- PbS2 (I4/mcm): HSE06 hybrid DFT calculated least direct gap 1.34 eV
- zabuyelite (Li2CO3) (C2/c): r2SCAN0 calculated band gap 8.53 eV [experiment: optical gap 7.5 eV (roughly, between 7.1 and 7.6 eV by the onset's assumed shape, at 295 K, by reflection electron energy loss spectroscopy)]
- Mg₃Ru₂ (P4₁32): r2SCAN meta-GGA density 5.53 g/cm³, energy above competing phases -136 meV/atom, cohesive energy 3.68 eV/atom, states at Fermi level 0.36 per eV per atom
- LiCoNbVO6 (P1): r2SCAN+U magnetic moment 0.20 μB/atom